half-Heusler TiPtGe (F4̄3m, #216), +2.4% biaxial strain in the (110) plane, other dimensions held by B3PW91 → computed Eg 1.88 eV
InGaP₂ (P3m1, #156) by vdW-DF2 → computed Eg 0.00 eV [experiment: InGaP2 (alloy, F-43m): band gap 1.9 eV (295 K)]
MoAu₃ (I4/mmm, #139) by PBEsol+DMFT → computed Eg 0.00 eV
NaHg2GaS4 (I-42m), +0.75% biaxial strain in the (001) plane by DD-r2SCANH → computed Eg 1.84 eV
TmMn₂Sn₂ (I4/mmm, #139), on the lattice of TmMn2Ge2 by HSE06 hybrid DFT → computed Eg 0.00 eV
Ba2PdHg3Ga4 (P-4m2), on the lattice of Ba2PdAu3Ga4 by HSE12s → computed Eg 0.00 eV
TaNi₂Zn₃ (P4/mmm, #123) by DFT (PBEsol) → computed Eg 0.00 eV
AlAsO₄ (aluminium arsenate) (P1, #1) by HSE06 hybrid DFT → computed Eg 3.54 eV
SiGe (R3m, #160) by DFT (PBEsol) → computed Eg 0.41 eV [experiment: Si0.5Ge0.5 (alloy, amorphous): optical gap 1.43 eV (film, hydrogenated a-Si,Ge:H, about 50 at.% Ge, magnetron sputtered, Tauc plot)]
NbMo3Se7Te (P3m1) by rev-vdW-DF2 → computed Eg 0.00 eV
WSiO₄ (I4₁md, #109), Imm2 order by HSE06 hybrid DFT (remark: doubtful: a label or description may not fit the structure that was computed) → computed Eg 1.84 eV
Ga2NP (Cm) by optB88-vdW → computed Eg 0.00 eV